DFT results

According to PW91, a two-dimensional (2D) nanosheet of ordered Mg0.5Cd0.5Cl2 (on the lattice of MgZnCl4) has a computed smallest direct gap of 4.208 eV.
At the B3LYP level, α-quartz SiO2 shows a computed band gap of 7.8 eV. In the lab, SiO2 (P3221) shows a band gap of 9.0 eV (quartz, approximate).
According to GGA-PBEsol, CoPd2Ni (No. 25) has a magnetic moment of 0.8 μB per atom.
According to vdW-DF2, 1T-HfSe2 (No. 164) (+0.5% biaxial strain in the (0001) plane) has a computed band gap of 0.8 eV. Experimentally, unstrained HfSe2 (P-3m1) has a band gap of 1.1 eV.